[HISS] CuC3NH4I, neutral hydrogen vacancy (site 4 of 4) in a sheet, 40-atom host supercell (remark: doubtful): calculated widest band gap in the vicinity of the Fermi level = 1.673 eV
[DD-r2SCANH] YScN2 in R-3m, neutral yttrium vacancy, 28-atom host supercell (remark: doubtful: the moment doesn't fit the electron count, so bands are partly filled on this k-mesh): calculated widest band gap in the vicinity of the Fermi level = 0.870 eV, calculated energy of the lowest unoccupied state relative to the highest occupied state = 0.000 eV, total magnetization of the cell = 2.75 μB, largest local magnetic moment (spin contribution) = 0.382 μB
[vdW-DF-cx] Sc13Cu11B2O26 in P1, far configuration: calculated widest band gap in the vicinity of the Fermi level = 0.971 eV, calculated energy of the lowest unoccupied state relative to the highest occupied state = 0.623 eV
[rVV10] Sr3Bi2Se6 in R-3m, As substituting for Bi, 1 in 6: calculated widest band gap in the vicinity of the Fermi level = 0.513 eV, calculated energy of the lowest unoccupied state relative to the highest occupied state = 0.513 eV
[TASK] Cs2Pt3S4 in Fmmm, neutral platinum-on-sulfur antisite defect, 36-atom host supercell: calculated widest band gap in the vicinity of the Fermi level = 1.842 eV, calculated energy of the lowest unoccupied state relative to the highest occupied state = 1.842 eV
[GFN1-xTB (tight binding)] B4P2AsSb in P-4m2, neutral B vacancy (next to 2 As and 2 P), 32-atom cell: calculated widest band gap in the vicinity of the Fermi level = 0.731 eV, calculated energy of the lowest unoccupied state relative to the highest occupied state = 0.000 eV
[rev-vdW-DF2] Al7PAs6 in Cm, Sb substituting for P, 1 in 5: calculated widest band gap in the vicinity of the Fermi level = 1.507 eV, calculated energy of the lowest unoccupied state relative to the highest occupied state = 1.507 eV
[WC] ullmannite-type IrSbSe, bismuth-for-antimony substitution, on 1 of 8 sublattice sites: calculated widest band gap in the vicinity of the Fermi level = 0.949 eV, calculated energy of the lowest unoccupied state relative to the highest occupied state = 0.949 eV
[HSE06] MgCdZn2O4 in I-4, neutral zinc-on-cadmium antisite defect, 32-atom host supercell: calculated widest band gap in the vicinity of the Fermi level = 2.552 eV, calculated energy of the lowest unoccupied state relative to the highest occupied state = 2.552 eV
[M08-HX] Cd4HgS4Se in Cm, neutral sulfur vacancy (site 2 of 4), 30-atom host supercell: calculated widest band gap in the vicinity of the Fermi level = 3.402 eV, calculated energy of the lowest unoccupied state relative to the highest occupied state = 3.402 eV
[r2SCAN+rVV10] RbGaCr2O8 in C2/m, niobium-for-chromium substitution, on 1 of 6 sublattice sites: calculated widest band gap in the vicinity of the Fermi level = 2.177 eV, calculated energy of the lowest unoccupied state relative to the highest occupied state = 0.531 eV
[r²SCAN] RhTaO4 in P2/c, platinum-for-rhodium substitution, on 1 of 4 sublattice sites: calculated widest band gap in the vicinity of the Fermi level = 0.856 eV, calculated energy of the lowest unoccupied state relative to the highest occupied state = 0.000 eV
[RS-DDH] cotunnite-type MnF2 in Pnma, neutral lithium at an interstitial site, 24-atom host supercell (remark: not the ground state): calculated widest band gap in the vicinity of the Fermi level = 3.117 eV, calculated energy of the lowest unoccupied state relative to the highest occupied state = 1.564 eV, total magnetization of the cell = 39 μB, largest local magnetic moment (spin contribution) = 4.537 μB [experiment: undoped MnF2 (phase not stated): band gap = 9.9 eV (polymorph uncertain)]
[HSE06] KAuHgS2 in P-1, magnesium-for-gold substitution, on 1 of 6 sublattice sites: calculated widest band gap in the vicinity of the Fermi level = 2.193 eV, calculated energy of the lowest unoccupied state relative to the highest occupied state = 0.000 eV
[HSE06] MgZn2Se2Te in P3m1: calculated widest band gap in the vicinity of the Fermi level = 1.396 eV, calculated energy of the lowest unoccupied state relative to the highest occupied state = 1.396 eV
[r²SCAN] Sn3GeO8 in C222, neutral Sn vacancy (site 1 of 2), 36-atom cell: calculated widest band gap in the vicinity of the Fermi level = 1.332 eV, calculated energy of the lowest unoccupied state relative to the highest occupied state = 0.000 eV
[HSE06] InGa3Al4As8 in Pm, neutral As-on-Ga antisite (site 2 of 3), 32-atom cell: calculated widest band gap in the vicinity of the Fermi level = 0.206 eV, calculated energy of the lowest unoccupied state relative to the highest occupied state = 0.206 eV
[HSE12] 24R-SiC in R3m: calculated widest band gap in the vicinity of the Fermi level = 2.943 eV, calculated energy of the lowest unoccupied state relative to the highest occupied state = 2.943 eV [experiment: band gap = 2.73 eV (24R, 8 K, exciton energy gap)]
[HISS] ordered Sn0.375Si0.625 in Pm, erbium-for-tin substitution (site 1 of 3), on 1 of 12 sublattice sites: calculated widest band gap in the vicinity of the Fermi level = 0.393 eV, calculated energy of the lowest unoccupied state relative to the highest occupied state = 0.000 eV
[r2SCAN0] Hg6SeTe5 in P2, neutral selenium-on-tellurium antisite defect (site 2 of 3), 24-atom host supercell: calculated widest band gap in the vicinity of the Fermi level = 2.212 eV, calculated energy of the lowest unoccupied state relative to the highest occupied state = 2.212 eV
[GW (G₀W₀@r2SCAN)] Li2Mg2BiAs in P-4m2: calculated widest band gap in the vicinity of the Fermi level = 1.367 eV, calculated energy of the lowest unoccupied state relative to the highest occupied state = 1.367 eV
[r²SCAN] ordered Cd0.25Hg0.75S in I-42m: calculated widest band gap in the vicinity of the Fermi level = 0.200 eV, calculated energy of the lowest unoccupied state relative to the highest occupied state = 0.200 eV
[mTASK] TiGeO4 in Cmmm: calculated widest band gap in the vicinity of the Fermi level = 2.433 eV, calculated energy of the lowest unoccupied state relative to the highest occupied state = 2.433 eV
[M05-2X] Sr2TiO3F2 in P4/nmm, vanadium-for-titanium substitution, 25% V substitution (remark: doubtful: the step to a band edge, which was taken from another method's bands, may not hold here): calculated widest band gap in the vicinity of the Fermi level = 7.123 eV, calculated energy of the lowest unoccupied state relative to the highest occupied state = 7.123 eV [experiment: undoped Sr2TiO3F2 (P4/nmm): band gap = 3.36 eV (powder, 295 K, diffuse reflectance)]